DFT results

formula & symmetry & case & method & remark & result & observed \\
\hline
In4AlAs3Sb2 & Cm & (010) slab, d_slab = 4.4 Å & hybrid DFT (HSE06) & doubtful: it includes the strain energy of another functional's geometry & specific surface energy 0.40 J/m^2 & - \\
HgGa4P4Se & Cm & tin dopant on a phosphorus site (site 1 of 4), 1 of 12 replaced & PET-OMat-S (machine-learned potential) & - & energy of substitution 1.56 eV & - \\
Pb4CdS5 (lead cadmium sulfide) & I4/m & - & DFT-PBEsol & - & second-order elastic constant C13 19.66 GPa; second-order elastic constant C33 137.7 GPa; second-order elastic constant C44 17.24 GPa; Poisson's ratio from the Hill-averaged bulk and shear moduli 0.299; polycrystalline P-wave velocity 3.618 km/s; polycrystalline transverse sound velocity 1.938 km/s & - \\
Nb2Ru intermetallic & P-3m1 & (10-10) slab, d_slab = 3.9 Å & r2SCAN+SOC & - & calculated Eg 0.00 eV & - \\
Zr2ZnO & Cmcm & - & DFT-PBEsol & - & volume 15.0 Å^3/atom & - \\
Pb5SnS6 & C2/m & - & DFT (r2SCAN) & - & shortest nearest-neighbor distance 2.930 Å & - \\
In8Sn3 intermetallic & C2/m & (110) slab, d_slab = 4.3 Å & DFT (r2SCAN) & doubtful & average DOS within approximately ±0.2 eV of the Fermi level 0.460 states/eV per atom & - \\
ScZrGa4 & F-43m & W substituting for Zr, 1 in 4 & DFT (r2SCAN) & - & energy of substitution 2.74 eV & - \\
LaIrAl6 intermetallic & P4/mmm & barium dopant on a lanthanum site, 1 of 4 replaced & r2SCAN+SOC & - & energy of substitution 1.18 eV & - \\
MoWVSnS8 & Cm & - & HSEsol & - & net magnetic moment μ 0.09 μ_B/atom & - \\
FeB4 & Pnnm & (001) surface, 4.5 Å film & DFT (r2SCAN) & doubtful: it includes the strain energy of another functional's geometry & specific surface energy 2.83 J/m^2 & - \\
Ta8Pd & I4/mmm & (100) surface, 4.8 Å film & hybrid DFT (HSE06) & - & calculated Eg 0.00 eV & - \\
WC-type niobium mononitride & P-6m2 & - & SOGGA & - & calculated Eg 0.00 eV & NbN (Fm-3m): band gap = 0 eV (a metal, no gap) \\
HfTiP (hafnium titanium phosphide) & P31m & neutral phosphorus vacancy (next to 3 Hf and 6 Ti), 27-atom host supercell & rev-vdW-DF2 & - & average DOS within approximately ±0.4 eV of the Fermi level 0.632 states/eV per atom & - \\
Ir8AgPtCu2 intermetallic & Imm2 & - & r2SCAN+SOC & - & average DOS within approximately ±0.4 eV of the Fermi level 1.127 states/eV per atom; Ir4AgCu–Ir4PtCu mixing energy (Amm2 endmembers as reference) -0.687 meV per atom & - \\
Cu2CrS4 & - & Au substituting for Cu in a sheet, 1 in 8 & DFT (r2SCAN) & - & ionization potential (IP) 5.48 eV & - \\